Simulation summary

* GaAlAs2 (Cm), -0.8% biaxial strain in the (100) plane: PBEsol atomic volume 22.7 Å³/atom
* CsLiSO (P3m1): PBE atomic volume 26.2 Å³/atom
* NiAuPb4 (I422): PBE atomic volume 24.7 Å³/atom
* sulphur (S) (P3121): RPBE (remark: doubtful: it relaxed to a cell whose proportions differ from the given one's by over 8%) atomic volume 35.1 Å³/atom [experimental value: S (Fddd): volume = 25.32 Å³/atom (diffraction)]